DFT results

compound & symmetry & case & method & remark & net magnetization [μ_B/atom] & experiment \\
\hline
Co2AgCu & P2/m & - & SCAN & - & 0.90 & - \\
Bi2FeAlO6 & R3 & +1% biaxial strain in the (0001) plane & DFT-PBEsol & not the ground state & 0.50 & - \\
CoFe & R$\bar{3}$m & - & DFT-PBEsol & - & 2.02 & CoFe (Pm-3m): net moment 2.42 μB/atom (at room temperature, by vibrating sample magnetometry, on an annealed powder) \\
CdCoO$_2$ & P$\bar{4}$m2 & - & DFT-PBE & not the ground state & 0.77 & - \\
NiFe & R$\bar{3}$m & - & PW91 & - & 1.56 & Fe0.5Ni0.5 (alloy, Fm-3m): saturation moment per atom 1.65 μB (magnetisation) \\
CaNi$_2$As$_2$O$_8$ & R$\bar{3}$ & - & DFT-r2SCAN & - & 0.00 & - \\
Mn3CoN & R3m & - & DFT-PBE & - & 0.97 & - \\
HfVO$_4$ & Cmmm & - & SCAN & - & 0.17 & - \\